2H-tungsten ditelluride, ultrathin sheet, 1 ML by vdW-DF-cx => cleavage energy 0.40 J m-2
2H-tantalum disulfide by PET-OMAD-S (machine-learned potential) (remark: doubtful: it includes the strain energy of another functional's geometry) => E_f -1.12 eV/atom [measured: formation enthalpy = -354 kJ/mol, or -1.223 eV/atom (powder, Kubaschewski's thermochemical tables)]
Ni2ThGe2 (I4/mmm), Sb_Ge, 10% Sb-doped, at a (001) biaxial strain of +0.75% (ordered structure's axes) by AM05 => density of states N(E) averaged over approximately EF ± 0.4 eV 0.563 states/eV per atom
dibarium silicide (Fm-3m), (111) surface, 18.5 Å thick by HSE06 (remark: doubtful: the step to a band edge, which was taken from another method's bands, may not hold here) => calculated direct gap Eg,dir 0.603 eV
Nb2Ta3TiN6 (Pm) by PBEsol => density of states N(E) averaged over approximately EF ± 0.4 eV 0.288 states/eV per atom
CdSnS3 (R-3) by PBEsol (remark: doubtful: it includes the strain energy of another functional's geometry) => E_f -0.48 eV/atom
Zr2HfN3 (I4/mmm), (110) surface, 9.2 Å thick by LDA => work function 2.36 eV
Nb2CN (R-3m) by PBEsol => density of states N(E) averaged over approximately EF ± 0.2 eV 0.311 states/eV per atom, Fermi velocity averaged over the Fermi surface 7.239 10⁵ m/s
vanadium dioxide(R), (100) surface, 6.8 Å thick by PBEsol => work function 5.69 eV [measured: VO2 (P21/c): work function = 4.81 eV]
wurtzite GaN (P63mc), Si substituting for Ga, 12.5% Si by PBEsol => calculated largest spacing between adjacent energy levels near the Fermi level 1.932 eV, calculated E_gap (HOMO-LUMO) 0.000 eV [measured: undoped GaN (wurtzite, P63mc): band gap = 3.44 eV (300 K)]
VGaC2 (P6_3mc), (11-20) surface, 5.0 Å thick by PBEsol => surface energy per unit area 2.09 J m-2
Ge3SSeTe, Ga_Ge (next to 3 Se) in a sheet, substituted fraction x = 1/12 by LDA (remark: doubtful: it includes the strain energy of another functional's geometry) => substitutional energy -0.40 eV
wurtzite indium antimonide, (10-10) surface, 16.2 Å thick by SevenNet-l3i5 (machine-learned potential) => surface energy per unit area 0.28 J m-2
Ti3VO8 (Cmmm), neutral H interstitial, 24-atom cell, from the pure elements by r2SCAN (remark: doubtful: it includes the strain energy of another functional's geometry) => defect formation energy -0.36 eV
In9AlGa2As12 (Cm) by PBE+D3(BJ) => alloy formation enthalpy from the R3m parent compounds In3AlAs4 and In3GaAs4 0.645 meV per atom
CoIrGeSi (P2_1), (100) surface, 4.7 Å thick by PBE => work function 4.64 eV